Computed values

- tetragonal ordered GaP<sub>0.4</sub>As<sub>0.6</sub> (space group I-4m2): DFT (LDA) lattice parameter a 3.905 Å, c 27.63 Å
- Ga3AlN4 (space group P3m1): DFT-PBE lattice parameter a 3.195 Å, c 10.39 Å, crystallographic density D<sub>x</sub> 5.282 g/cm^3, average nearest-neighbor distance 1.942 Å, shortest interatomic distance 1.906 Å
- TiO<sub>2</sub>(B) (space group C2/m): DFT-PBEsol lattice parameter a 12.15 Å, unit-cell edge length b 3.726 Å, c 6.525 Å, crystallographic density D<sub>x</sub> 3.755 g/cm^3, average nearest-neighbor distance 1.848 Å, β (conventional cell) 107.0 °; vs measured: a = 12.197, b = 3.754, c = 6.535 Å (on the paper's own axes), density 3.73 g/cm³ (TiO2(B), monoclinic)
- Mg3Zn3Se5O (space group R3): DFT-PBEsol lattice parameter a 6.862 Å, c 18.93 Å
- cubic Ru (space group Fm-3m), substitutional Pt dopant (Pt<sub>Ru</sub>), substituted fraction x = 1/27: DFT-PBE lattice parameter a 3.815 Å, average distance from the impurity site to the 12 nearest atoms 2.728 Å, atomic volume change ΔΩ/Ω<sub>0</sub> 0.418 %
- zinc-blende CdTe: DFT-PBE lattice parameter a 6.595 Å; vs measured: a = 6.482 Å (zincblende, 298 K)
- monoclinic Al<sub>4</sub>GeO<sub>8</sub> (space group C2/m), Mg substituting for Al (Mg<sub>Al</sub>) (6-fold site), substituted fraction x = 1/8: DFT-PBEsol lattice parameter a 11.81 Å, unit-cell edge length b 2.956 Å, c 9.215 Å, average distance from the impurity site to the 6 nearest atoms 2.044 Å, atomic volume change ΔΩ/Ω<sub>0</sub> 2.296 %
- trigonal ordered W<sub>0.5</sub>Mo<sub>0.5</sub>Se<sub>0.5</sub>Te<sub>1.5</sub> (space group P3m1), Sb substituting for Te (Sb<sub>Te</sub>) (site 3 of 3), substituted fraction x = 1/12: rev-vdW-DF2 lattice parameter a 3.468 Å, c 13.78 Å, atomic volume change ΔΩ/Ω<sub>0</sub> -0.682 %